First-principles data

[DFT (r2SCAN)] YCr2Si2C (P4/mmm, tetragonal), non-spin-polarized: density = 5.36 g/cm^3, E_coh = 5.07 eV/atom, DOS at the Fermi level = 0.657 per eV per atom
[DFT (r2SCAN)] Th3SiAs2 (P4/nmm, tetragonal): formation energy = -1.3 eV/atom
[DFT (PBE)] LiBeAs (P4/nmm, tetragonal): density = 3.48 g/cm^3, energy relative to competing phases = -113 meV/atom, E_coh = 3.26 eV/atom; vs measured: density 3.41 g/cm³ (ZrSiS type, single crystal)
[r²SCAN+U] RbScO2 (R-3m): cell volume per atom = 16 Å^3/atom; vs measured: RbScO2 (P63/mmc): volume 14.63 Å³/atom (diffraction)
[r²SCAN+rVV10] NdInSb2 (C2221, orthorhombic): density = 7.35 g/cm^3, energy relative to competing phases = 50 meV/atom, DOS at the Fermi level = 0.25 per eV per atom
[DFT (PBE)] CdTe (I4/mmm, tetragonal): density = 4.46 g/cm^3, energy relative to competing phases = 130 meV/atom, E_coh = 1.92 eV/atom; vs measured: CdTe (F-43m): density 5.85 g/cm³ (300 K); CdTe (ZnS type, F-43m): cohesive energy 99 kcal/mol (atomization enthalpy at 298 K, thermochemical cycle)
[DFT (r2SCAN)] Hf2Co5NiB2 (P4/mbm, tetragonal) (remark: the magnetic order is undecided): total magnetic moment per atom = 0.2 μB per atom
[hybrid DFT (HSE06)] CaB2O4 (Pbcn, orthorhombic): formation energy = -2.8 eV/atom; vs measured: formation enthalpy -2031 kJ/mol, or -3.0071 eV/atom (298 K)
[DFT (r2SCAN)] V4GaSiSb2 (I4/mcm): formation energy = -0.1 eV/atom
[r²SCAN+rVV10] Sr(SeH)Br (P63mc): total magnetic moment per atom = 0.0 μB per atom
[HSEsol] CuCdBS3 (P21, monoclinic): formation energy = -0.6 eV/atom
[PBE+U] inverse spinel Mn2FeO4 (Imma, orthorhombic): formation energy = -1.9 eV/atom
[DFT (r2SCAN)] Ca2FeH6 (Fm-3m, cubic): formation energy = -0.6 eV/atom
[DFT (PBE)] AlB2-type U2Ti: formation energy = -0.1 eV/atom
[DFT (r2SCAN)] IrInSb (F-43m, cubic): compression modulus = 127 GPa
[DFT (PBEsol)] half-Heusler TiPtGe: theoretical band gap = 0.9 eV
[r²SCAN+U] Rb2FeF5 (Pnma, orthorhombic): formation energy = -2.9 eV/atom
[PBEsol+DMFT at 600 K, paramagnetic] TiSeI (P21/m, monoclinic), double counting: following, kelvin: 600: DMFT-calculated electronic gap of the paramagnet = 0.0 eV, DMFT mass enhancement = 1.5, DMFT Sommerfeld coefficient Cel/T per formula unit = 8.3 mJ/(mol K²), largest long-lived local moment along one axis in paramagnetic DMFT = 0.4 Bohr magnetons, maximum root-mean-square z component of the instantaneous local moment in DMFT = 1.56 Bohr magnetons
[r²SCAN+rVV10] K2SiN2 (Ibam, orthorhombic), non-spin-polarized: formation energy = -0.8 eV/atom
[DFT (r2SCAN)] RbVI3 (P63/mmc, hexagonal): max. atomic moment = 2.62 Bohr magnetons, magnetisation μ0M = 0.00 T, FM stabilisation energy against the most favourable competing order = -74 meV per magnetic atom; vs measured: ordered moment 1.4 μB (for V, extrapolated to 0 K)
[r²SCAN+rVV10] Hf2Zr3SnSb3 (Cmcm): formation energy = -0.7 eV/atom
[an optimally tuned hybrid (PBE-based, with a spin-orbit correction)] LuBiSe3 (C2/m, monoclinic): theoretical direct–fundamental bandgap difference (optimally tuned hybrid functional) = 0.14 eV
[hybrid DFT (HSE06)] ZnGeTe2 (Pnma, orthorhombic): theoretical Eg (direct) = 1.91 eV
[DFT (PBE)] Zr2V2MoSn (Cmcm, orthorhombic): cell volume per atom = 18 Å^3/atom